HSE03 run on tetragonal NaAgGaBO₄ in I-4 finished: computed bandgap energy = 2.81 eV
PBEsol+DMFT run on LaFeF6 in Fm-3m, (001) surface, 8.5 Å film finished: largest persistent d-electron local moment in the paramagnet = 4.807 μ_B, highest instantaneous on-site magnetic moment of the d electrons = 4.824 μ_B
HSE06 run on (110) orthorhombic CdHg₂Se₂Te surface in Cmc2₁, slab thickness = 13.2 Å finished: EA = 4.46 eV
r2SCAN run on rhombohedral Y₈C₃NS₄ in R-3m, P_S defect (site 2 of 2), substitution level 1/8 finished: energy of substitution = 1.73 eV
PBEsol run on V2MoSi in Ama2, (110) surface, 5.8 Å film finished: γ_surf = 3.01 J/m2
BLYP run on (110) tetragonal SrCa₂Zn₃ surface in P4/mmm, slab thickness = 7.8 Å finished: computed bandgap energy = 0.00 eV
HSE06 run on tetragonal ThOsSi₃ in I4mm finished: density of states within about 0.2 eV of the Fermi energy = 0.260 states/eV per atom
r2SCAN+D3(BJ)-ATM run on WMoS2Se2 in P-6m2, neutral O interstitial, 36-atom cell, from the pure elements (remark: doubtful: the cells may differ in a second way, such as a distortion that only some of them made, so their differences needn't come from the stated change) finished: ΔEf = -0.12 eV
PET-OMat-S (machine-learned potential) run on TiSe in Pnma finished: V/N = 17.6 Å³ per atom [measured: volume = 17.56 Å³/atom (diffraction)]
LDA run on orthorhombic GeS (germanium monosulfide) in Amm2, Sn_Ge defect (4-fold site), substitution level 1/12 (remark: doubtful: it includes the strain energy of another functional's geometry) finished: energy of substitution = -0.26 eV
evGW0@r2SCAN run on monoclinic ordered CdS₀.₇₅Te₀.₂₅ in Cm finished: median energy of optical excitations = 6.048 eV
LDA run on Y₂AuSi₂, (100)-oriented film, roughly 10 angstroms thick, using the ordered phase's crystallographic axes, outermost yttrium atoms replaced by lanthanum finished: vacuum work function = 2.78 eV
MACE-MPA-0+D3(BJ) (machine-learned potential) run on Y2AlGaO6 in P21/c finished: ΔEf = -3.26 eV per atom
HSE06 run on Sc₃PdO, (100)-oriented film, roughly 9 angstroms thick, using the ordered phase's crystallographic axes, outermost scandium atoms replaced by bismuth finished: computed bandgap energy = 0.00 eV
MS-PBEl run on rhombohedral Cu₄GaP₁₀ in R3m, neutral V_Cu defect (4-fold site), 30-atom host supercell finished: density of states within about 0.4 eV of the Fermi energy = 0.427 states/eV per atom
HISS+SOC run on monoclinic Hf₂ZrTaS₈ in C2/m, ultrathin sheet, 1-layer finished: density of states within about 0.2 eV of the Fermi energy = 0.354 states/eV per atom